First-principles data

Ba2Ag2In (Immm)
functional: OFR2
volume per atom: 30.3 Å³/atom

tetragonal Au2BaIn2 (I4/mmm)
functional: r2SCAN+SOC
volume per atom: 26.0 Å³/atom
measured: Au2BaIn2 (Pnma): volume = 25.51 Å³/atom (293 K, diffraction)

monoclinic CdCu2SSe3Si (Cm)
functional: hybrid DFT (HSE06)
volume per atom: 21.9 Å³/atom

B2 LuZn (Pm-3m)
functional: HISS
volume per atom: 21.5 Å³/atom
measured: volume = 21.27 Å³/atom (diffraction)